DFT results

Task: estimate the DFT (r2SCAN) result for orthorhombic LaY2Ir [Pnma].
Answer: volume 28.8 Å³/atom

Task: estimate the TASK result for Cd4BeTe5 [I-4].
Answer: calculated excess of the least direct gap over the band gap in TASK 0.00 eV

Task: estimate the r²SCAN+rVV10 result for rhombohedral Sb3Te2 [R-3m].
Answer: volume 31.2 Å³/atom

Q: What does hybrid DFT (HSE06) give for orthorhombic AlOF (aluminum oxyfluoride) [Pnma]?
A: The energy of formation is -3.38 eV/atom.

Experiment gives Ca2CdAs2 (Cm) a band gap of 1.0 eV (UV/vis absorption).
Task: estimate the hybrid DFT (HSE06) result for monoclinic Ca2CdAs2 [Cm].
Answer: calculated least direct gap 1.43 eV and calculated band gap with spin-orbit coupling 1.34 eV

Q: What does r²SCAN+rVV10 give for monoclinic Tl2MnCl4(11-2) [P21/m]?
A: The surface energy is 0.20 J/m2.

Experimentally, Tl2HgSnTe4 (I-42m) has a volume of 31.54 Å³/atom (175 K, diffraction).
Task: estimate the r²SCAN+rVV10 result for tetragonal Tl2HgSnTe4 [I-42m].
Answer: volume 32.5 Å³/atom

Q: What does r²SCAN+rVV10 give for orthorhombic Th2PdSi3 [Fmmm]?
A: The shear modulus is 76 GPa and the Young's modulus is 192 GPa.

Task: estimate the DFT (r2SCAN) result for trigonal FeCo6Al5 [P-3m1].
Answer: density 6.62 g/cm³, energy above competing phases 20 meV/atom, cohesive energy 4.72 eV/atom and states at Fermi level 0.35 per eV per atom

Task: estimate the hybrid DFT (HSE06) result for tetragonal ordered ZnGe0.5Si0.5As2 [I-4].
Answer: calculated band gap 1.44 eV

Task: estimate the DFT (r2SCAN) result for Ca4ZnO5 [R-3m].
Answer: volume 12.8 Å³/atom

Q: What does DFT (r2SCAN) give for rhombohedral Ba16Zr3Ti12ReO48 [R3m]?
A: The largest atomic moment is 1.30 μB, the magnetisation is 0.00 T and the lead of parallel spins over the best other order is -2 meV per magnetic atom.

Q: What does r²SCAN+rVV10 give for tetragonal CaCu4Al8 [I4/mmm]?
A: The elongation of the equilibrium shape is 1.06, the flatness of the equilibrium shape is 1, the share of the equilibrium shape on its main form of face is 31 %, the mean surface energy of the equilibrium shape is 1.381 J/m², the formation energy of a 5 nm particle is -0.124 eV per atom and the sphericity of the equilibrium shape is 0.96.

Q: What does RPBE give for famatinite Cu3SbS4?
A: The adsorption energy of CO by RPBE is -0.41 eV, the adsorption energy of COOH by RPBE is -0.55 eV and the adsorption energy of CO less that of COOH by RPBE is 0.14 eV.

Q: What does DFT (r2SCAN) give for the (121) surface of orthorhombic CaZrO3 [Pnma]?
A: The surface energy is 1.37 J/m2.

Task: estimate the DFT (r2SCAN) result for cubic Ce4Rh12Si(211) [Im-3m].
Answer: surface energy 1.78 J/m2